First-principles data

PbFCl-type NdSF | r2SCAN | mean atomic volume: 18.0 Å3/atom [experiment: volume 17.76 Å³/atom (diffraction)]
PtMnO4 (Cmmm) | r²SCAN+U | mean atomic volume: 10.2 Å3/atom
Li5NbO5 (C2/c) | r2SCAN | mean atomic volume: 10.3 Å3/atom
CuMoO4 (P-1) | r2SCAN | mean atomic volume: 12.0 Å3/atom [experiment: volume 11.13 Å³/atom (diffraction)]
Pb4(CO3)Cl6·H2O (P21/m) | r²SCAN+rVV10 | mean atomic volume: 18.6 Å3/atom [experiment: volume 18.94 Å³/atom (diffraction)]
RuSr2H6 (Fm-3m) | r2SCAN | mean atomic volume: 12.2 Å3/atom [experiment: volume 12.19 Å³/atom (diffraction)]
NaScAs2O7 (C2) | r2SCAN | mean atomic volume: 13.1 Å3/atom
SnB2S4 (Cccm) | r2SCAN | mean atomic volume: 18.7 Å3/atom